Simulation summary

crystal	space group	system	measured	theory	remark	result
Y3BiO7	P-1	Hf substituting for Bi (site 2 of 2), 1 in 4	-	r2SCAN meta-GGA	-	cell spin magnetic moment 1 Bohr magnetons; maximum site-projected spin moment 0.447 Bohr magnetons
GeP	R3m, no. 160	2D sheet, 3-layer	-	r2SCAN+D3(BJ)	-	mean nearest-neighbor separation 2.334 angstrom; vertical distance between the top and bottom atoms 20.02 angstrom; average interlayer distance d 7.733 angstrom
Sc2Se	P63/mmc	Cl substituting for Se, 1 in 8	-	DFT-LDA	-	energy of substitution -0.25 eV
PdNb2Se6	C2/m, no. 12	neutral Se vacancy defect (site 3 of 3), vs. pure elements, 27 atoms/cell	-	rVV10	-	E_f 1.61 eV
CdSnP2 chalcopyrite	-	substitutional Na impurity at the Cd site, 1 of 10 replaced	-	HSE06 hybrid DFT	doubtful: it includes the strain energy of another functional's geometry	energy of substitution 1.39 eV
MnFe5Ni4	P4/mmm, no. 123	-	-	MACE-MPA-0 (machine-learned potential)	-	GH 68.08 GPa; VRH Young's modulus 177.4 GPa; elastic stiffness c11 263.9 GPa; elastic stiffness c12 36.71 GPa; elastic stiffness c13 128.2 GPa; elastic stiffness c33 264.8 GPa
Zr3S5Te	R3, no. 146	-	-	PET-OMat-S+D3(BJ) (machine-learned potential)	-	formation energy from the elements -1.53 eV atom⁻¹
Ti2Ge	P4/nmm, no. 129	(001) face, film thickness 14.2 Å	-	optB88-vdW	-	near-Fermi-level density of states (DOS, window half-width ≈ 0.2 eV) 0.863 states/eV per atom
VPd3	P6_3/mmc, no. 194	-	VPd3 (I4/mmm): shear modulus 75.5 GPa (ultrasonic sound velocities at 10 MHz)	DFT (PBEsol)	-	near-Fermi-level density of states (DOS, window half-width ≈ 0.2 eV) 0.834 states/eV per atom; spin polarization ratio near the Fermi energy 53.16 %; GH 76.51 GPa; VRH Young's modulus 205.2 GPa; elastic stiffness c11 343.5 GPa; elastic stiffness c12 155.5 GPa
Zr2Co3Si4	Cmce, no. 64	-	-	HSE12	-	theoretical band gap 0.00 eV
Mg2ZnO3	P-3m1, no. 164	neutral O vacancy defect (next to 6 Mg), vs. pure elements, 24 atoms/cell	-	MACE-MPA-0 (machine-learned potential)	-	E_f 7.36 eV
chalcopyrite ZnGeAs2	-	substitutional Sn impurity at the Ge site, 1 of 8 replaced	-	DFT (PBEsol)	-	energy of substitution 0.02 eV
Mo2SSe2Te	-	neutral Se vacancy defect (site 1 of 2) in a sheet, 36 atoms per supercell	-	mBEEF	doubtful	electron affinity 4.08 eV
Pd2ZnSi2	C2/m, no. 12	-	-	DFT (PBEsol)	-	V/N 15.7 A^3/atom
natisite-type Na2TiGeO5	-	neutral Ti vacancy defect, 36 atoms per supercell	-	vdW-DF	-	theoretical widest gap in the density of states around EF 2.678 eV; theoretical HOMO-LUMO energy gap ΔEHL 0.000 eV
Y3LuW4N12	C2	-	-	optPBE-vdW	-	reciprocal of the direction-averaged inverse hole effective mass 1.002 m_0
Nb3WMo2	-	(010) film, about 8 Å thick ({100} on the underlying tetragonal axes), with Re for the outermost Mo	-	SOGGA	-	near-Fermi-level density of states (DOS, window half-width ≈ 0.2 eV) 1.094 states/eV per atom
W2TiVO8	Pmm2, no. 25	neutral O vacancy defect (next to 1 V and 2 W), 24 atoms per supercell	-	HSE06 hybrid DFT	-	cell spin magnetic moment 6 Bohr magnetons; maximum site-projected spin moment 1.507 Bohr magnetons
BaZrO3	Imma	Pb substituting for Ba, 1 in 8	undoped BaZrO3 (Pm-3m): band gap 4.97 eV (powder, 295 K, diffuse reflectance)	HISS	-	theoretical widest gap in the density of states around EF 5.638 eV; theoretical HOMO-LUMO energy gap ΔEHL 5.638 eV
Zr4CuP	P4/mcc	-	-	DFT (PBEsol)	-	near-Fermi-level density of states (DOS, window half-width ≈ 0.4 eV) 0.902 states/eV per atom
Y2RhZn6	P-3m1	(11-20) surface, 5.6 Å film	-	DFT-LDA	doubtful: it includes the strain energy of another functional's geometry	γ_surf 1.79 J/m^2
B5As3Sb2	C2	(100) surface, 11.7 Å film	-	TM	doubtful: it includes the strain energy of another functional's geometry	γ_surf 1.66 J/m^2
Ti7C2N5	R-3m, no. 166	substitutional P impurity at the N site (site 3 of 3), 20% P substitution	-	HSE12	-	near-Fermi-level density of states (DOS, window half-width ≈ 0.4 eV) 0.271 states/eV per atom
YZr2Zn9	C2/m, no. 12	-	-	BLYP	-	near-Fermi-level density of states (DOS, window half-width ≈ 0.4 eV) 0.683 states/eV per atom
Ti2VMo5N4	Pmm2, no. 25	neutral Ti vacancy defect (site 1 of 2), vs. pure elements, 24 atoms/cell	-	DFT-LDA	doubtful: it includes the strain energy of another functional's geometry	E_f 4.12 eV
InGa3AlP5	Cm, no. 8	(010) face, film thickness 7.8 Å	-	HSE06 hybrid DFT	-	theoretical direct band gap 2.019 eV
Hf5PtZn4	P4/mmm, no. 123	(101) face, film thickness 6.5 Å	-	r2SCAN meta-GGA	-	mean nearest-neighbor separation 2.749 angstrom; film thickness t from the outermost nuclear positions 6.362 angstrom; minimum atomic pair distance r_min 2.627 angstrom
Ba6IrPt	R-3	(11-20) surface, 11.4 Å film	-	HSE06 hybrid DFT	-	work function Φ 2.22 eV
Cd2Zn3S5	C2, no. 5	substitutional In impurity at the Zn site (site 2 of 2), 1 of 9 replaced	-	MACE-MPA-0 (machine-learned potential)	-	energy of substitution 0.80 eV
HfZrNbN2	R3m, no. 160	-	-	r2SCAN+SOC	-	formation energy from the elements -1.48 eV atom⁻¹
ScNbSi	P4/nmm, no. 129	(001) face, film thickness 14.6 Å	-	TASK	-	near-Fermi-level density of states (DOS, window half-width ≈ 0.2 eV) 0.756 states/eV per atom
CrFe4Ir4	I4/mmm	-	-	r2SCAN meta-GGA	doubtful	V/N 13.4 A^3/atom